Compound	Symmetry	Case	Functional	Calculated energy band gap [eV]	lab value
GaB₂N₃	R32	keeping the AlB₂N₃ lattice	r2SCAN+D3(BJ)	0.7	-
SnGeBi₄Te₈	-	2D sheet	HSE	0.4	-
LiCsH₄SO₅	Cm	(001)-plane biaxial strain: +3%, cell clamped out of plane	DFT-LDA	3.8	-
MoWO₆	Pmm2	+2% (010) biaxial strain	GGA-PBEsol	0.2	-
Pb2HfZrO6	R3m	at 3 GPa	HSE06@PBE	4.0	-
Sn3GeSe4	Pm	-0.5% biaxial strain in the (001) plane	HSE06@PBE	0.8	-
W₂VTi	P2/m	-	GGA-PBEsol	0.0	-
rutile titanium(IV) oxide	P4₂/mnm	-	WC	1.8	band gap = 3.03 eV (rutile, bulk)
Ti2HfMoC4	P2/m	+1.2% uniaxial strain along [001]	GGA-PBEsol	0.0	-
ZnMgTe₂	P4̄m2	-	AM05	1.6	-
awaruite (FeNi₃)	-	+0.8% (110) biaxial strain	GGA-PBEsol	0.0	-
Al₅Cr	P6₃22	+1.5% (0001) biaxial strain	SCAN	0.0	-
scandium orthoniobate (ScNbO₄)	P4̄m2	at 20 gigapascals	GGA-PBEsol	1.8	ScNbO4 (monoclinic wolframite-type, P2/c) at ambient pressure: band gap = 4.8 eV (powder, UV-vis diffuse reflectance)
InGa2Al3Sb6	Pm	-	PBE0@PBE	1.9	-
Hf3Ti5Si8	Pmm2	at 5 GPa	r²SCAN	0.0	-
ZrVN2	Pmmn	on the lattice of ZrTiN2	r²SCAN	0.0	-